Simulation summary

Q: What does r²SCAN+rVV10 give for C3CrMoW in P3m1?
A: The formation energy from the elements is -0.10 eV/atom.

Task: estimate the r²SCAN result for Mg2Pb3GeSn2Se8 in C2/m.
Answer: formation energy from the elements -0.67 eV/atom

Task: estimate the PET-MAD-S 1.6 (machine-learned potential) result for Ba4CaSr3Te8 in R-3m.
Answer: formation energy from the elements -2.09 eV/atom

Task: estimate the r²SCAN result for ordered InP0.2As0.8 in I4/mmm.
Answer: formation energy from the elements -0.14 eV/atom

Q: What does MACE-MPA-0 (machine-learned potential) give for Ti2NiP in P21/m?
A: The formation energy from the elements is -0.90 eV/atom.

Task: estimate the r²SCAN result for Mn5Si in P4/mmm (remark: doubtful: it relaxed to a cell whose proportions differ from the given one's by over 8%).
Answer: formation energy from the elements 0.06 eV/atom

Q: What does HSE give for Si2Ti2W in P4/mbm (remark: doubtful: it includes the strain energy of another functional's geometry)?
A: The formation energy from the elements is -0.74 eV/atom.

Task: estimate the r²SCAN result for Hf3ZrN4 in P63/mmc.
Answer: formation energy from the elements -2.01 eV/atom

When MgO3Ti (R-3) is measured, the formation enthalpy is -1570 kJ/mol (298 K, Kubaschewski's thermochemical tables).
Task: estimate the r²SCAN+D3(BJ) result for MgO3Ti in P-1.
Answer: formation energy from the elements -3.11 eV/atom

Q: What does r²SCAN+rVV10 give for Pd20Te7 in R-3?
A: The formation energy from the elements is -0.30 eV/atom.

Q: What does PET-MAD-S 1.6 (machine-learned potential) give for Ba2CuPt in R3m?
A: The formation energy from the elements is -0.55 eV/atom.

Task: estimate the r²SCAN+rVV10 result for Ga3Ni2Ru in P4/mmm.
Answer: formation energy from the elements -0.38 eV/atom

Q: What does r²SCAN+SOC give for CuPd2Pt6 in P-6m2?
A: The formation energy from the elements is -0.01 eV/atom.

Q: What does r²SCAN+D3(BJ) give for Mo4Se10Ta in P1?
A: The formation energy from the elements is -0.78 eV/atom.

Q: What does MS1 give for CoGeIrO6 in P-31m (remark: doubtful: it includes the strain energy of another functional's geometry)?
A: The formation energy from the elements is -1.07 eV/atom.

Q: What does PET-OMAD-S (machine-learned potential) give for Cu2MgS4Si in I-42m?
A: The formation energy from the elements is -0.75 eV/atom.